Computed values

| compound | space group | measured | theory | heat of formation [eV atom⁻¹] |
|---|---|---|---|---|
| Sr2AsCl | I4_1/amd | - | r2SCAN meta-GGA | -2.0 |
| Sr3BaH4I4 | Pmm2 | - | r²SCAN+rVV10 | -1.4 |
| Li3BN2 | P42/mnm | formation enthalpy -534.5 kJ/mol (high-temperature oxide melt drop solution calorimetry) | r²SCAN+rVV10 | -1.0 |
| AuSeCl | P2_1/c | - | r²SCAN+D4 | -0.3 |
| BSeBr | Cc | - | r²SCAN+rVV10 | -0.3 |
| ThCr2Si2-type Cu2BaS2 | - | - | r²SCAN+rVV10 | -1.1 |
| BeV2C2 | R-3m | - | r2SCAN meta-GGA | -0.5 |
| Na2K2B3N3 | P321 | - | r2SCAN meta-GGA | -0.8 |